Calculations on a (100)-oriented surface of Ni3Cu2Ga in Cmmm, #65 (3.7 Å thick layer) with PBEsol yield a density of states within about 0.2 eV of the Fermi energy of 0.890 states/eV per atom. With rev-vdW-DF2, we obtain for a (11-20)-oriented surface of NbAu2 in P6/mmm, #191 (4.6 Å thick layer) a density of states within about 0.2 eV of the Fermi energy of 1.274 states/eV per atom. Calculations on a (001)-oriented surface of Au5Ag6Zn in Immm, #71 (18.1 Å thick layer) with PBEsol (remark: doubtful) yield a density of states within about 0.2 eV of the Fermi energy of 0.303 states/eV per atom. Calculations on a (10-11)-oriented surface of MoPd4 in R-3m, #166 (7.1 Å thick layer) with r²SCAN (remark: doubtful) yield a density of states within about 0.2 eV of the Fermi energy of 1.428 states/eV per atom. With HSE12s, we obtain for a (100)-oriented surface of ScFeSi in P4/nmm, #129 (7.8 Å thick layer) a density of states within about 0.2 eV of the Fermi energy of 0.394 states/eV per atom, a spin polarization near the Fermi level of 5.48 % and a largest local spin magnetic moment μ_spin of 2.838 Bohr magnetons. With LDA, we obtain for a sheet of TaSeTe in P3m1 (4 layers) a density of states within about 0.2 eV of the Fermi energy of 0.659 states/eV per atom. With mBEEF, we obtain for the (101) surface of YNi2Cu4 in I4/mmm (3.8 Å film) a density of states within about 0.2 eV of the Fermi energy of 0.472 states/eV per atom. Calculations on MgYPdAg in F-43m, #216 with HSE03 yield a density of states within about 0.2 eV of the Fermi energy of 0.594 states/eV per atom and an average Fermi velocity of 6.561 10⁵ m/s. With r2SCAN+rVV10, we obtain for a (11-20)-oriented surface of Ta2MoN3 in P-6m2, #187 (4.4 Å thick layer) a density of states within about 0.2 eV of the Fermi energy of 0.742 states/eV per atom. With MS0, we obtain for BaVN3 in Cmcm, #63 a density of states within about 0.2 eV of the Fermi energy of 0.148 states/eV per atom. Calculations on SrCu2AsSb in P4/nmm, #129 with LDA yield a density of states within about 0.2 eV of the Fermi energy of 0.379 states/eV per atom. Calculations on a (110)-oriented surface of Y3Cu4Zn2 in C2/m, #12 (3.9 Å thick layer) with HSE06 yield a density of states within about 0.2 eV of the Fermi energy of 0.602 states/eV per atom. With HSE06+D3(BJ), we obtain for IrSnS4 in P2/m a density of states within about 0.2 eV of the Fermi energy of 0.303 states/eV per atom. Calculations on niobium metal in Fd-3m, #227 with r²SCAN yield a density of states within about 0.2 eV of the Fermi energy of 0.964 states/eV per atom. Calculations on VMnFeAl in F-43m, #216 with r²SCAN (remark: doubtful) yield a density of states within about 0.2 eV of the Fermi energy of 0.552 states/eV per atom, an average Fermi velocity of 2.253 10⁵ m/s, a spin polarization near the Fermi level of -99.11 % and a largest local spin magnetic moment μ_spin of 1.474 Bohr magnetons. Calculations on FePbO3 in R-3, #148 with rev-vdW-DF2 yield a density of states within about 0.2 eV of the Fermi energy of 0.628 states/eV per atom, a spin polarization near the Fermi level of -100 % and a largest local spin magnetic moment μ_spin of 1.626 Bohr magnetons. In experiments on FePbO3 (charge-ordered orthorhombic perovskite superstructure, Cmcm), the ordered moment is 3.8 μB (for Fe, 2 K, neutron powder diffraction). With optB88-vdW, we obtain for Sc2MnRh3 in Cmmm, #65 a density of states within about 0.2 eV of the Fermi energy of 0.345 states/eV per atom, a spin polarization near the Fermi level of 27.89 % and a largest local spin magnetic moment μ_spin of 3.658 Bohr magnetons. Calculations on Ni2AuAgSn4 in C2/m, #12 with PBEsol yield a density of states within about 0.2 eV of the Fermi energy of 0.443 states/eV per atom, a modulus of rigidity (Hill average) of 39.72 GPa, an E_Hill of 105.9 GPa, a polycrystalline Poisson's ratio ν (Hill average) of 0.333, an aggregate compressional wave velocity VP of 4.052 km/s and a transverse sound velocity vt of the polycrystalline aggregate of 2.027 km/s. With SCAN+rVV10, we obtain for a (100)-oriented surface of LaPdBi2 in P4/nmm, #129 (9.3 Å thick layer) a density of states within about 0.2 eV of the Fermi energy of 0.596 states/eV per atom. Calculations on a (101)-oriented surface of Sc3Pd2 in P4/mmm, #123 (12.8 Å thick layer) with r²SCAN yield a density of states within about 0.2 eV of the Fermi energy of 0.966 states/eV per atom. Calculations on a (101)-oriented surface of Nb5Ir4Rh in P4/mmm, #123 (5.6 Å thick layer) with PBEsol yield a density of states within about 0.2 eV of the Fermi energy of 1.075 states/eV per atom. With r²SCAN, we obtain for face-centered cubic palladium a density of states within about 0.2 eV of the Fermi energy of 2.146 states/eV per atom and an average Fermi velocity of 2.938 10⁵ m/s. With r²SCAN, we obtain for TaWO4 in Cm, #8 a density of states within about 0.2 eV of the Fermi energy of 0.330 states/eV per atom. Calculations on a (010)-oriented surface of La2Ni2Ga in C2/c, #15 (11.0 Å thick layer) with HSE12 yield a density of states within about 0.2 eV of the Fermi energy of 0.535 states/eV per atom.